Simulation summary

[N12] PdNiCuIn (#47): formation energy = -0.27 eV per atom
[SCAN] CoPt (#164) (remark: doubtful: it includes the strain energy of another functional's geometry): formation energy = -0.13 eV per atom; vs experimental value: CoPt (P4/mmm): formation enthalpy = -25 kJ/mol (thermochemical compilation)
[TM] Zr3VSe8 (#166) (remark: doubtful: it includes the strain energy of another functional's geometry): formation energy = -1.17 eV per atom
[PET-MAD-S 1.6 (machine-learned potential)] NaGaAs (#12): formation energy = -0.49 eV per atom
[MACE-MPA-0 (machine-learned potential)] Y2Ni2Al (#71): formation energy = -0.55 eV per atom
[rVV10] AgH4C2N3Te2 (P21/c): formation energy = 0.01 eV per atom
[DFT-LDA] MoW2Ge (#40) (remark: doubtful: it includes the strain energy of another functional's geometry): formation energy = 0.01 eV per atom
[DFT-LDA] In3Te2 (#166) (remark: doubtful: it includes the strain energy of another functional's geometry): formation energy = -0.25 eV per atom
[r2SCAN meta-GGA] V2W3Sn (#65): formation energy = 0.22 eV per atom
[r2SCAN meta-GGA] ordered YSc0.5In0.5N2 (#65): formation energy = -1.50 eV per atom
[HSE06 hybrid DFT] 1T-NiTe2 (#164) (remark: doubtful: it includes the strain energy of another functional's geometry): formation energy = -0.27 eV per atom; vs experimental value: formation enthalpy = -21 kcal/mol (298 K)
[MACE-MPA-0 (machine-learned potential)] Nb3Mn2Pd (#123): formation energy = -0.17 eV per atom